crystal, space group, system, functional, result, measured
Li2PbGeS4, I-42m, -, r²SCAN, cell parameter a 6.523 Å; lattice constant c 7.871 Å; mass per unit volume 4.184 g cm⁻³; mean NN distance 2.384 Å; shortest Pb–X distance (X in the first shell) 3.070 Å; longest center-to-vertex distance in the Pb coordination polyhedron 3.227 Å, "a = 6.522, c = 7.76 Å, density = 4.244 g/cm³ (tetragonal, 173 K, calculated from X-ray cell)"
monoclinic Sn2Ge2Se3Te, Pm, "ε = +4.5% along [010], all other strain components zero", DD-RSH-CAM, calculated lowest direct bandgap 1.057 eV, -
trigonal In2GaAl3P6, P31m, -, r2SCAN-L, volume per atom 22.0 Å³ per atom, -
theta-Al2O3, -, at 3 GPa, rigid-ion Morse (force field), volume per atom 8.8 Å³ per atom, Al2O3 (C2/m) at ambient pressure: volume = 9.37 Å³/atom (diffraction)
cubic Ti3As4, I-43d, -, PET-OMat-S (machine-learned potential), wavenumber of the lowest-lying optical phonon at the Brillouin zone centre (negative if imaginary) 68.91 cm^-1, -
rhombohedral BaCaF2, R-3m, +0.8% uniaxial strain parallel to [11-20], r²SCAN, wavenumber of the lowest-lying optical phonon at the Brillouin zone centre (negative if imaginary) 108.7 cm^-1, -
orthorhombic InAl4PAs4, Imm2, -, HSE, wavenumber of the lowest-lying optical phonon at the Brillouin zone centre (negative if imaginary) 57.80 cm^-1, -
rhombohedral InCuSe2, R-3m, cell parameters taken from YCuSe2, PET-MAD-S 1.6 (machine-learned potential), wavenumber of the lowest-lying optical phonon at the Brillouin zone centre (negative if imaginary) 62.98 cm^-1, -
tetragonal SiS2, I-42d, -, PET-OMAD-S (machine-learned potential), bulk elastic modulus 24 GPa, -
Lu3ScS3O4, Amm2, -, r²SCAN, E_f -3.10 eV/atom, -
rhombohedral PdHgF6, R-3, -, r²SCAN, wavenumber of the lowest-lying optical phonon at the Brillouin zone centre (negative if imaginary) 108.0 cm^-1; one-third of the trace of the high-frequency dielectric tensor 3.707; zero-frequency electronic refractive index (directional average) 1.925; signed birefringence (n_ε − n_ω) 0.083, -
tetragonal NaCl2, I4/mmm, -, mBEEF, E_f -1.40 eV/atom, -